scheelite-type YVO4 (I41/a), -2.4% biaxial strain in the (100) plane by OFR2 → calculated electronic band gap 2.9 eV [lab value: unstrained YVO4 (I41/amd): band gap 3.5 eV (host of activated phosphor)]
CuMnO2 (P-1, No. 2), -0.5% uniaxial strain along [100] by PBEsol+U → calculated electronic band gap 1.1 eV
downeyite (SeO2), at 4.5 GPa by rev-vdW-DF2 → V/N 13 Å3/atom [lab value: SeO2 (P42/mbc) at ambient pressure: volume 14.75 Å³/atom (286 K, diffraction)]
Rb2MnI6 (Fm-3m, No. 225) by MS1 → maximum site-projected spin moment 3.351 Bohr magnetons
Ru5NiCu4 (P3m1) by SevenNet-0 (machine-learned potential) → frequency of the lowest Γ-point optical mode (negative values denote imaginary frequencies) 25.23 cm^-1
Mn2O3 (R-3, No. 148), -3% biaxial strain in the (0001) plane, other dimensions held by DFT-PBEsol → frequency of the lowest Γ-point optical mode (negative values denote imaginary frequencies) 31.06 cm^-1
Hf2OsIn (P4/mmm, No. 123) by DFT (r2SCAN) → bulk elastic modulus 132 GPa
Cd3HgS4 (R3m), +3% biaxial strain in the (11-20) plane by MN15 → calculated electronic band gap 2.5 eV